First-principles data

SnSi<sub>2</sub>Ge<sub>3</sub> [No. 21], +2% biaxial strain in the (001) plane, other dimensions held | DFT-PBEsol (remark: doubtful) | energy difference ΔE with respect to the unstrained lattice 8.866 meV per atom
B11 TiAg | DFT-PBE | DOS within ~0.2 eV of E<sub>F</sub> 0.452 states/eV per atom | Fermi-surface average of v<sub>F</sub> 4.027 10⁵ m/s
hcp cadmium | CHGNet 0.3.0 (machine-learned potential) | lowest Γ-point phonon frequency excluding acoustic modes (imaginary reported as negative) 19.99 1/cm
Mn<sub>2</sub>CoO<sub>3</sub> [No. 71], -1.6% biaxial strain in the (001) plane | DFT-PBEsol | cell parameter a 2.990 Å | b-axis length 4.221 Å | lattice constant c 9.103 Å | mass density 6.269 g cm⁻³ | ⟨d<sub>NN</sub>⟩ 2.106 Å | shortest Mn–X distance (X in the first shell) 2.101 Å
Sc<sub>2</sub>GaAlO<sub>6</sub> [No. 146] | DFT-PBEsol | lowest Γ-point phonon frequency excluding acoustic modes (imaginary reported as negative) 196.4 1/cm | average ε<sub>∞</sub> 4.428 | long-wavelength refractive index n<sub>∞</sub> averaged over polarisation directions 2.104 | optical anisotropy Δn (n<sub>e</sub> − n<sub>o</sub>) -0.067
Bi (bismuth), two-dimensional crystal | PET-OMat-S (machine-learned potential) (remark: without LO-TO splitting) | highest phonon wavenumber at q = 0 (without LO–TO splitting) 145 1/cm
Sc<sub>2</sub>YN<sub>3</sub> [No. 164], on the lattice of Sc2InN3 | DFT-PBEsol | DOS within ~0.2 eV of E<sub>F</sub> 0.035 states/eV per atom
zincblende zinc sulfide [No. 216] | DFT-PBE | m<sub>e</sub>* 0.18 m0 [lab value: electron mass = 0.34 m_e (zincblende, average mass at zone centre)]
Ga<sub>7</sub>P<sub>4</sub>Sb<sub>3</sub> [No. 8], Cm order with 52% unlike pairs | DFT-PBE | ΔE<sub>f</sub> -0.25 eV atom⁻¹
kyanite (Al<sub>2</sub>SiO<sub>5</sub>) | PBE+D3 | computed band gap 5.59 eV [lab value: band gap = 9.4 eV (kyanite, 300 K, normal-incidence specular reflectance)]
PbZrO<sub>3</sub> (lead zirconate) [No. 38], +0.8% biaxial strain in the (001) plane | CHGNet 0.3.0+D3(BJ) (machine-learned potential) | energy difference ΔE with respect to the unstrained lattice 1.113 meV per atom | average in-plane stress (tensile positive) 1.495 GPa
InGa<sub>4</sub>N<sub>4</sub>Sb [No. 160] | MACE-MPA-0 (machine-learned potential) | B<sub>0</sub> 52 GPa
Ga<sub>3</sub>Al<sub>3</sub>NAs<sub>5</sub> [No. 6], +1.2% uniaxial strain along [001] | DFT-PBEsol | cell parameter a 5.350 Å | b-axis length 3.850 Å | lattice constant c 11.87 Å | mass density 4.611 g cm⁻³ | ⟨d<sub>NN</sub>⟩ 2.275 Å | shortest Al–X distance (X in the first shell) 1.925 Å
TiNiGe [No. 216], on the lattice of TiNiSn | DFT-PBEsol | magnetization M 0.00 μ_B/atom
ordered Sb<sub>2</sub>S<sub>1.5</sub>Te<sub>1.5</sub> [No. 12] | PBE+D3(BJ) | mean atomic volume 28.2 Å3/atom
FeSi-type cobalt monosilicide, -0.5% biaxial strain in the (001) plane | GFN1-xTB (tight binding) (remark: without LO-TO splitting) | highest phonon wavenumber at q = 0 (without LO–TO splitting) 420 1/cm [lab value: unstrained CoSi (B20 cubic, P213): highest zone-centre phonon = 423.4 cm⁻¹ (single crystal, 40 K, inelastic neutron scattering)]
HgO (mercuric oxide) [No. 154], -0.75% biaxial strain in the (0001) plane | DFT (LDA) | mean atomic volume 15.3 Å3/atom [lab value: unstrained HgO (Imm2): volume = 16.13 Å³/atom (diffraction)]
TaW3 [Fm-3m] | LAK | mean atomic volume 16.7 Å3/atom
SnIn<sub>2</sub>Se<sub>4</sub> [No. 119], on the lattice of SnAs2Se4 | DFT-PBEsol | computed band gap 0.00 eV
Cd<sub>5</sub>S<sub>2</sub>Se<sub>2</sub>Te [No. 119], -4.5% uniaxial strain along [001] | DFT-r2SCAN | computed band gap 1.06 eV
Cd4HfSnO8 [P2/m], +0.5% biaxial strain in the (010) plane | DFT-PBE | directional harmonic mean hole mass ⟨1/m<sub>h</sub>*⟩⁻¹ 1.797 m0 | energy difference ΔE with respect to the unstrained lattice 0.417 meV per atom | average in-plane stress (tensile positive) 1.212 GPa
wurtzite aluminum arsenide, on the lattice of GaAs | DFT-PBEsol | B<sub>0</sub> 76 GPa [lab value: unstrained AlAs (zincblende, F-43m): bulk modulus = 77 GPa]
Mg2Pb [Fm-3m], +1.5% biaxial strain in the (001) plane | DFT-PBE (remark: without LO-TO splitting) | highest phonon wavenumber at q = 0 (without LO–TO splitting) 198 1/cm
Pb2ZrRuO6 [I4/m] | MACE-MPA-0 (machine-learned potential) (remark: without LO-TO splitting) | highest phonon wavenumber at q = 0 (without LO–TO splitting) 713 1/cm
ScAl2N3 [P63mc] | DFT-r2SCAN | computed minimum direct band gap 3.612 eV
Na3In3P2 [Pmmm] | SCAN | DOS within ~0.2 eV of E<sub>F</sub> 0.442 states/eV per atom
Na2TaNbSe6 [R3] | DFT-r2SCAN | ΔE<sub>f</sub> -0.89 eV atom⁻¹
Cu<sub>2</sub>Co<sub>3</sub>Ni<sub>3</sub> [No. 99] | EAM (force field) | mean atomic volume 11.2 Å3/atom
BaAgAs [No. 194] | DFT-PBE | mass density 6.254 g cm⁻³ | ⟨d<sub>NN</sub>⟩ 2.963 Å | cell parameter a 4.654 Å | lattice constant c 9.062 Å | avg. NN distance at the Ba site (12 neighbors) 3.515 Å [lab value: a = 4.613 Å (X-ray diffraction)]
HgBeS2 [P3m1] | PET-OMat-S (machine-learned potential) (remark: without LO-TO splitting) | highest phonon wavenumber at q = 0 (without LO–TO splitting) 580 1/cm
WVS4 [No. 187] | DFT-PBE (remark: doubtful: it includes the strain energy of another functional's geometry) | ΔE<sub>f</sub> -0.83 eV atom⁻¹
LaRu<sub>2</sub>Cd<sub>2</sub>B [No. 123] | PET-MAD-S 1.6 (machine-learned potential) | second-order elastic constant C<sub>44</sub> 47.04 GPa | VRH Poisson's ratio 0.312 | polycrystalline P-wave velocity 4.793 km/s | aggregate shear-wave velocity V<sub>S</sub> 2.508 km/s | Θ<sub>D</sub> (elastic) 317.6 K